According to MACE-MPA-0 (machine-learned potential), NbTaN₂ (space group Amm2, no. 38) has an atomic volume of 10.9 Å³/atom.
According to MACE-MPA-0 (machine-learned potential), InBPSb (space group Pmm2, no. 25) has an atomic volume of 21.3 Å³/atom.
At the PBEsol+D3(BJ) level, Ga4Te2SeS (space group P3m1) (-2.4% biaxial strain in the (0001) plane) shows an atomic volume of 24.2 Å³/atom.
According to r²SCAN, Mg2SnO4 (space group Pbam) has an atomic volume of 11.1 Å³/atom.
According to PBEsol, Mg2LaNi9 (space group R-3m) (-0.5% biaxial strain in the (0001) plane) has an atomic volume of 13.1 Å³/atom.
According to LDA, CuHgSBr (space group Pmma) has an atomic volume of 22.2 Å³/atom. Experimentally, CuHgSBr (Pmma) has a volume of 23.77 Å³/atom (diffraction).
According to PET-OMat-S (machine-learned potential), NbTaHfN₃ (space group P2₁/m, no. 11) (-1.6% uniaxial strain parallel to [100]) has an atomic volume of 11.2 Å³/atom.
According to PET-OMat-S (machine-learned potential), SnFe₂PbO₆ (space group P4/mmm, no. 123) has an atomic volume of 11.9 Å³/atom.
At the SevenNet-l3i5 (machine-learned potential) level, NiFe₃B₄ (space group Imm2, no. 44) ((010) biaxial strain, ε = +1.2%) shows an atomic volume of 8.1 Å³/atom.
At the rigid-ion Morse (force field) level, MgCoTi2O6 (space group R3) shows an atomic volume of 10.6 Å³/atom.
At the PBEsol level, Re (space group Fm-3m) shows an atomic volume of 14.6 Å³/atom. Measurements on Re (P63/mmc) find a volume of 14.71 Å³/atom (diffraction).
At the PBE level, TaSbS₅ (space group I4mm, no. 107) shows an atomic volume of 36.4 Å³/atom.